DFT results

GW (G₀W₀@r²SCAN) predicts that S substituting for O (site 1 of 3) in brownmillerite Sr2In2O5 [Ima2] (1 in 20) has a calculated widest gap near the Fermi level of 2.119 eV and a calculated gap between filled and empty levels of 2.119 eV.
PET-MAD-S 1.6 (machine-learned potential) predicts that As substituting for Se (site 7 of 8) in Ta2WMoSe8 [P1] (1 in 16) (remark: doubtful: it includes the strain energy of another functional's geometry) has a substitution energy of 1.62 eV.
SevenNet-l3i5 (machine-learned potential) gives Li3AlCu12 [#229] a formation energy of -0.08 eV/atom.
LDA gives the point defect Bi_S (site 3 of 3) in wurtzite-stannite Cu2ZnSnS4 (1 in 16) (remark: doubtful: it includes the strain energy of another functional's geometry) a substitution energy of 2.69 eV.
r2SCAN predicts that MgRh2Si [#63] has a formation energy of -0.76 eV/atom.
In experiments on Mg0.5Zn0.5O (alloy, P63mc), the band gap is 4.5 eV (film). HSEsol gives the (001) ordered Mg0.5Zn0.5O surface [#141] (6.4 Å film) a calculated smallest direct gap of 4.285 eV.
HSE06 gives the (100) MoNiSi surface [#62] (6.0 Å film) a calculated band gap of 0.00 eV.
rVV10 gives the point defect Sb_Mo in W3MoS3Se5 [#6] (1 in 4) a substitution energy of 4.46 eV.
MS-B86bl gives the (110) MgLa2Y surface [#99] (10.4 Å film) (remark: doubtful: it includes the strain energy of another functional's geometry) a surface energy of 0.80 J/m2.
PBEsol gives CdHg2SSe2 [#36] a shear modulus (Hill average) of 14.65 GPa, a Young's modulus (Hill average) of 40.32 GPa, a Poisson's ratio (Hill average) of 0.376, a longitudinal speed of sound in a polycrystal of 3.219 km/s, a transverse speed of sound in a polycrystal of 1.436 km/s and an elastic Debye temperature of 160.0 K.
HSE06 gives the (11-20) surface of SrCaRhGa [R3m] (6.4 Å film) a density of states within about 0.2 eV of the Fermi level of 0.680 states/eV per atom.
r2SCAN predicts that the point defect Te_Zn[0] (next to 1 S and 3 Te) in ordered ZnS0.25Te0.75 [#38] (32-atom cell, from the pure elements) has a formation energy of 2.95 eV.
PBEsol predicts that Hf2CuGe2 [#12] (remark: without LO-TO splitting) has a highest zone-center phonon frequency of 275 cm-1.
TM predicts that the point defect P_Te in a sheet of InGeTe3 (16.7% P) (remark: doubtful) has a work function of 5.34 eV.
Experiment gives bulk BaRu2As2 (I4/mmm) a band gap of 0 eV (a metal, no gap). PBEsol gives the (101) ThCr2Si2-type BaRu2As2 surface [#139] (3.9 Å film) (remark: doubtful: the gap is so narrow that the bands may be crossed or inverted) a calculated band gap of 0.05 eV.
PET-MAD-S 1.6 (machine-learned potential) predicts that CaMg2CdSe4 [#139] has a bulk modulus of 63 GPa.
PBEsol gives the (100) surface of Cs2PdI2Cl4 [I4/mmm] (8.0 Å film) a surface energy of 0.12 J/m2.
MVS predicts that V2NiAu [P4/mmm] has a density of states within about 0.4 eV of the Fermi level of 1.019 states/eV per atom.
HSE06 gives a free-standing 2D crystal of GeAsSe a calculated widest gap near the Fermi level of 1.519 eV and a calculated gap between filled and empty levels of 1.519 eV.
SOGGA predicts that Na substituting for Ca (8-fold site) in Ca2Ir2GaSi [P4mm] (1 in 8) has a density of states within about 0.4 eV of the Fermi level of 0.381 states/eV per atom.
r2SCAN predicts that the (100) Al4PAs2Sb surface [#121] (8.6 Å film) has a calculated band gap of 0.21 eV.
HSE06 gives Ir4Sb3AsTe4 [#1] a density of 11.16 g/cm³, a mean distance to the nearest neighbour of 2.605 Å, a lattice constant a of 6.344 Å, a lattice constant b of 6.347 Å, a lattice constant c of 6.357 Å and a mean distance from As to its 4 nearest neighbours of 2.584 Å.
MS-PBEl predicts that the (100) Pt2CuGa surface [#139] (9.9 Å film) (remark: doubtful: it includes the strain energy of another functional's geometry) has a surface energy of 1.82 J/m2.
r2SCAN predicts that Ti12CO3N2 [#35] has a mean distance from O to its 6 nearest neighbours of 2.086 Å.
r²SCAN+D3(BJ) gives Mo2ReSSe5 [#8] a mean spacing of the layers of 6.430 Å.
r2SCAN predicts that the (10-10) CuSe2 surface [#194] (9.8 Å film) has a density of states within about 0.2 eV of the Fermi level of 0.543 states/eV per atom.
PBEsol gives a neutral I vacancy in a sheet of CdI2 (36-atom cell) (remark: doubtful) a work function of 3.73 eV.
r²SCAN+rVV10 predicts that N substituting for O (site 2 of 3) in Sr2HfPbO6 [P21/c] (1 in 24) has a calculated widest gap near the Fermi level of 1.261 eV and a calculated gap between filled and empty levels of 1.261 eV.
HSE06 predicts that a (311)-oriented film of PtAl2 (about 7 Å thick, with In for the outermost Al) has a work function of 4.34 eV.
r2SCAN gives the (100) surface of Ag8Cu [P-1] (9.4 Å film) a work function of 4.14 eV.
HSE06 gives a neutral Rh-on-Co antisite in RhCo3Sb12 [R-3] (32-atom cell) a calculated widest gap near the Fermi level of 0.476 eV and a calculated gap between filled and empty levels of 0.476 eV.
rVV10 gives Nb2TeSeS2 [#6] a density of 5.617 g/cm³, a mean distance to the nearest neighbour of 2.597 Å, a lattice constant a of 6.054 Å, a lattice constant b of 3.429 Å, a lattice constant c of 13.18 Å and a β of the conventional cell of 99.32 °.